Formula	Space group	Theory	Result	measured
CaMn2Sb2	#164	HSE	volume 27.1 Å³/atom	-
F2Hg7O6	#5	r2SCAN+D4	magnetic moment 0.00 μB/atom	-
BrH2O2Sc	#9	r2SCAN+rVV10	magnetic moment 0.00 μB/atom	-
Fe2S7Sb2Sr8	#12	r2SCAN+rVV10	formation energy -1.90 eV/atom	-
GaO6Re2	#136	GGA-PBEsol	density 9.60 g/cm³; states at Fermi level 0.27 per eV per atom	-
Li2Mg5Ni3O10	#12	r²SCAN	calculated band gap 0.00 eV	-
Ba3P14	#5	r2SCAN+rVV10	volume 27.1 Å³/atom	Ba3P14 (P21/c): volume = 24.94 Å³/atom (diffraction)
NbO4V	#109	r2SCAN+rVV10	calculated least direct gap 0.42 eV	-